First-principles data

TiVMnFe (space group P4mm), at 2.5 GPa
functional: LDA
mean Fermi speed: 3.449 10⁵ m/s

matlockite-type BaFI
functional: PBEsol
mean atomic volume: 28 Å^3/atom
experimental value: volume 28.74 Å³/atom (diffraction)

rutile HfO2 (space group P42/mnm), at 12 GPa
functional: HSE06@PBE
computed band gap Eg: 5.9 eV
experimental value: HfO2 (phase not stated) at ambient pressure: band gap 5.65 eV (indirect)

Sc₂GaAlO₆ (space group P6̄m2)
functional: HSE06
computed min. direct gap: 5.160 eV

alpha-aluminum(III) oxide
functional: PBE
CBM effective mass: 0.37 m0

MgLi₆Zn (space group P4/mmm), on the lattice of MgAg6Zn
functional: LAK
D(E) averaged from about 0.2 eV below to about 0.2 eV above EF: 0.359 states/eV per atom

HfNb₅N₆ (space group C2/m), +1.5% uniaxial strain along [100]
functional: SevenNet-0 (machine-learned potential)
mean atomic volume: 11 Å^3/atom

FePt₂NiSi₂ (space group R3̄m)
functional: LDA
theoretical density: 11.00 g/cm³
average nearest-neighbor distance: 2.402 angstrom
a-axis lattice constant: 3.547 angstrom
unit-cell edge length c: 23.31 angstrom
average distance from the Fe site to its 6 nearest neighbors: 2.485 angstrom

K2LaScTe4 (space group C2/m)
functional: MACE-MPA-0+D3(BJ) (machine-learned potential)
G_VRH: 17.43 GPa
Hill Young's modulus EH: 43.40 GPa
Poisson's ratio (Voigt–Reuss–Hill average): 0.245
longitudinal sound velocity vl (polycrystalline): 3.329 km/s
transverse wave speed cT in a polycrystalline solid: 1.935 km/s
θD from the mean sound velocity: 196.5 K

MnTe (space group P63/mmc)
functional: PW91
highest spin moment of any atom: 3.736 μ_B
experimental value: ordered moment 5 μB (NiAs type, for Mn)

vacancy-ordered double perovskite Cs2PtCl6 (space group Fm-3m), +1% uniaxial strain along [111], other dimensions held
functional: LDA
hole eff. mass (directional harmonic avg.): 3.268 m0

NiMgTi₂O₆ (space group R3)
functional: rigid-ion Morse (force field)
mean atomic volume: 10 Å^3/atom

3R-gallium monoselenide, +0.75% biaxial strain in the (0001) plane
functional: PBE+D3(BJ)
E_strain: 0.784 meV/atom
half-trace of the in-plane stress tensor (compression negative): 0.803 GPa

silver bismuth sulphide (space group R3̄m)
functional: PBE+D3(BJ)
remark: without LO-TO splitting
highest-frequency Γ mode without LO–TO splitting: 251 cm-1

ZrTi₃O₈ (space group Cmmm), -1.6% biaxial strain in the (010) plane
functional: GFN1-xTB (tight binding)
hole eff. mass (directional harmonic avg.): 0.914 m0
E_strain: 6.530 meV/atom
half-trace of the in-plane stress tensor (compression negative): -6.966 GPa

Hf₈C₅ (space group R3̄m), +2% biaxial strain in the (0001) plane
functional: r²SCAN
D(E) averaged from about 0.4 eV below to about 0.4 eV above EF: 0.377 states/eV per atom
E_strain: 15.36 meV/atom
half-trace of the in-plane stress tensor (compression negative): 7.914 GPa